TPSS predicts that perovskite-type Mn$_{4}$C (Pm$\bar{3}$m, no. 221) (ε$_{biax}$ = -2% in the (111) plane) (remark: doubtful) has a net magnetic moment μ of 0.04 μB/atom. WC gives Hf2TiMoSi2 (P21/m) (+2.4% biaxial strain in the (010) plane) a mean density of states in a window of roughly ±0.4 eV centred on E$_{F}$ of 0.626 states/eV per atom and a highest spin magnetic moment among all atomic sites of 0.000 μB. GGA-PBEsol predicts that In$_{3}$GaN$_{4}$ (Pm, no. 6) has a wavenumber of the lowest-lying optical phonon at the Brillouin zone centre (negative if imaginary) of 84.13 cm-1. AM05 predicts that CaAgCoAs$_{2}$ (I$\bar{4}$m2, no. 119) (-1.5% (001) biaxial strain, out-of-plane dimension fixed) has a net magnetic moment μ of 0.00 μB/atom. GGA-PBEsol gives K2TaBiO6 (P4/mmm) (at 4 GPa) an a-axis lattice constant of 4.049 Å, a lattice constant c of 8.102 Å, a ρ$_{calc}$ of 7.051 g/cm³, a mean NN distance of 2.164 Å and a mean Bi-site bond distance (CN = 6) of 2.051 Å. HSE06@PBE gives Si$_{5}$C$_{4}$Ge (I$\bar{4}$, no. 82) a theoretical band gap of 1.63 eV. RPBE predicts that Mn$_{4}$Ga$_{3}$Al (Pmmm, no. 47) has an E$_{f}$ of -0.19 eV/atom. GFN1-xTB (tight binding) predicts that Ga$_{3}$AlN$_{4}$ (P3m1, no. 156) has an elastic stiffness coefficient c$_{44}$ of 41.71 GPa, a Poisson's ratio from the Hill-averaged bulk and shear moduli of 0.275, an empirically predicted hardness H$_{V}$ of 7.804 GPa, a longitudinal acoustic velocity (polycrystalline average) of 5.937 km s⁻¹, a polycrystalline transverse sound velocity of 3.305 km s⁻¹ and an elastic-constant Debye temperature T$_{D}$ of 468.2 K. LDA gives an isolated sheet of Sb$_{2}$Se$_{2}$Te (biaxially strained in plane by +0.8%) a mean NN distance of 2.885 Å, a height difference Δz between the highest and lowest atoms of 6.841 Å, a shortest Sb–neighbor distance in the first coordination shell of 2.785 Å and a distance from Sb to its farthest first-shell neighbor of 2.970 Å. r²SCAN gives 14H-SiC (uniaxial [1$\bar{1}$00] strain of +1.6%, laterally clamped) an electron band mass of 0.45 mₑ. Experimentally, unstrained SiC (6H, P63mc) has an electron mass of 0.69 m_e. GFN1-xTB (tight binding) gives Sn$_{2}$GeSi$_{7}$ (R3m, no. 160) a compression modulus of 71 GPa. GGA-PBEsol predicts that BaSrSb$_{4}$O$_{12}$ (P2/m, no. 10) (+2.25% axial strain in the [100] direction) has an a-axis lattice constant of 5.443 Å, a b lattice parameter of 9.134 Å, a lattice constant c of 5.558 Å, a ρ$_{calc}$ of 5.432 g/cm³, a mean NN distance of 2.077 Å and a shortest Sb–neighbor distance in the first coordination shell of 1.998 Å. SevenNet-0 (machine-learned potential) predicts that AlV$_{3}$O$_{6}$ (R3, no. 146) has a Voigt–Reuss–Hill shear modulus of 41.31 GPa, a modulus of elasticity (Hill average) of 115.2 GPa, an elastic stiffness coefficient c$_{11}$ of 248.1 GPa, an elastic stiffness coefficient c$_{12}$ of 174.7 GPa, an elastic stiffness coefficient c$_{13}$ of 136.3 GPa and an elastic stiffness coefficient c$_{33}$ of 245.5 GPa. LDA predicts that cubic LaAlO3 (Pm-3m) (-1.5% uniaxial strain along [111]) has a volume per atom of 10.4 Å³ per atom. When unstrained LaAlO3 (Pm-3m) is measured, the volume is 11.11 Å³/atom (diffraction). SevenNet-0+D3(BJ) (machine-learned potential) gives CsPbBr$_{2}$Cl (P4/mmm, no. 123) (ε$_{biax}$ = -1.6% in the (100) plane) an E(ε) − E(0) of 3.684 meV atom⁻¹ and a mean biaxial stress (tension positive) of -0.957 GPa. HSE03 gives MgCoO$_{2}$ (Pmn2$_{1}$, no. 31) a theoretical band gap of 2.49 eV. LDA predicts that open-framework Si (Si24) has a volume per atom of 21.5 Å³ per atom. Experiment gives Si (Fd-3m) a volume of 20.02 Å³/atom (298 K, diffraction). PET-OMat-S+D3(BJ) (machine-learned potential) predicts that SnPtS$_{4}$ (P2/m, no. 10) (ε$_{biax}$ = +0.5% in the (100) plane) has an E(ε) − E(0) of 0.568 meV atom⁻¹ and a mean biaxial stress (tension positive) of 0.888 GPa. SevenNet-l3i5 (machine-learned potential) gives NbVW$_{2}$ (P2/m, no. 10) (-2.4% axial strain in the [010] direction) an E(ε) − E(0) of 3.531 meV atom⁻¹ and a σ (uniaxial, tension positive) of -2.788 GPa. GGA-PBEsol predicts that LiMgZnMn$_{3}$O$_{8}$ (R3m, no. 160) (ε$_{biax}$ = -1.5% in the (0001) plane) has an a-axis lattice constant of 5.631 Å, a lattice constant c of 14.65 Å, a ρ$_{calc}$ of 4.822 g/cm³, a mean NN distance of 1.905 Å, a shortest Mg–neighbor distance in the first coordination shell of 2.023 Å and a distance from Mg to its farthest first-shell neighbor of 2.032 Å. HSE predicts that In$_{2}$PAs (P$\bar{4}$m2, no. 115) (+4.5% shear deformation between [001] and [100]) (remark: doubtful: the step to a band edge, which was taken from another method's bands, may not hold here) has a theoretical direct band gap of 0.496 eV. r²SCAN predicts that CoB$_{2}$SnO$_{6}$ (R$\bar{3}$, no. 148) has a highest spin magnetic moment among all atomic sites of 2.730 μB. rSCAN gives ZrTiVN$_{3}$ (P3m1, no. 156) (constrained to the ZrTiNbN$_{3}$ lattice) a mean density of states in a window of roughly ±0.2 eV centred on E$_{F}$ of 0.529 states/eV per atom. SCAN gives t-HfO$_{2}$ (ε$_{biax}$ = -0.5% in the (001) plane) a volume per atom of 10.8 Å³ per atom. Experiment gives unstrained HfO2 (P21/c) a volume of 11.53 Å³/atom (diffraction).